Calculations on TaNb2Au6Pb3 [Cmmm] (on the lattice of TaNb2Au6Ga3) with DFT-PBEsol (remark: without LO-TO splitting) yield an ω_max(Γ) of 239 cm⁻¹.
Calculations on 1T-SnSe₂ (+3% uniaxial strain parallel to [112̄0]) with PET-OMat-S+D3(BJ) (machine-learned potential) (remark: doubtful: it relaxed to a cell whose proportions differ from the given one's by over 8%; without LO-TO splitting) yield an ω_max(Γ) of 232 cm⁻¹.
Calculations on BaAg₂SnTe₄ [I222] with DFT-r2SCAN (remark: without LO-TO splitting) yield an ω_max(Γ) of 186 cm⁻¹.
With HSEsol, we obtain for Ta₂NbWRu₂ [Cmmm] (P = 20 GPa) (remark: without LO-TO splitting) an ω_max(Γ) of 282 cm⁻¹.
Calculations on Ag₂GeS₃ [Cc] (+1% biaxial strain parallel to (010), zero out-of-plane strain) with PET-OMAD-S (machine-learned potential) (remark: without LO-TO splitting) yield an ω_max(Γ) of 391 cm⁻¹.
With DFT-PBEsol, we obtain for Sn₃Pb₂Si₃ [Amm2] (P = 2 GPa) (remark: without LO-TO splitting) an ω_max(Γ) of 406 cm⁻¹.
With DFT-PBEsol, we obtain for PbSi5 [C2/m] (remark: without LO-TO splitting) an ω_max(Γ) of 490 cm⁻¹.
With DFT-HSE06, we obtain for MgCd₂Zn₂O₅ [R3m] (remark: without LO-TO splitting) an ω_max(Γ) of 634 cm⁻¹.
With DFT-r2SCAN, we obtain for fergusonite LaNbO4 [C2/c] (remark: without LO-TO splitting) an ω_max(Γ) of 803 cm⁻¹. Measurements on it find a highest zone-centre phonon of 803 cm⁻¹ (at room temperature, by Raman spectroscopy, on a polycrystal).
With DFT-r2SCAN, we obtain for ScTi₂TaO₈ [I4̄m2] (remark: without LO-TO splitting) an ω_max(Γ) of 947 cm⁻¹.
With DFT-PBEsol, we obtain for antiperovskite Ca₃SnO [Pm3̄m] ((111) biaxial strain, ε = +1.5%) (remark: without LO-TO splitting) an ω_max(Γ) of 284 cm⁻¹.
Calculations on TaTiN₂ [Pmma] with DFT-PBEsol (remark: without LO-TO splitting) yield an ω_max(Γ) of 598 cm⁻¹.
With DFT-PBEsol, we obtain for K2TaSBr5 [I4mm] (remark: without LO-TO splitting) an ω_max(Γ) of 467 cm⁻¹.
Calculations on YAlO₂S [P4mm] (in the BiAlO₂S lattice) with BLYP (remark: without LO-TO splitting) yield an ω_max(Γ) of 531 cm⁻¹.
Calculations on Na₂H₂ClF₃ [Pm] with DFT-HSE06 (remark: without LO-TO splitting) yield an ω_max(Γ) of 2459 cm⁻¹.
With r²SCAN+D3(BJ)-ATM, we obtain for LuHfSbO₆ [P312] (remark: without LO-TO splitting) an ω_max(Γ) of 682 cm⁻¹.